Q: What does r²SCAN+SOC give for a (100) slab of AlBaGa<sub>3</sub> (I4mm, tetragonal) (9.1 Å film)?
A: The theoretical band gap is 0.00 eV.

Q: What does GW (G0W0@r²SCAN) give for a 2D sheet of rhombohedral chromium(III) chloride (1 layer)?
A: The theoretical band gap is 5.27 eV.
Experimentally, CrCl3 (2D monolayer of edge-sharing CrCl6 octahedra, R-3) has a band gap of 2.68 eV (monolayer, film, 4.3 K, scanning tunnelling spectroscopy).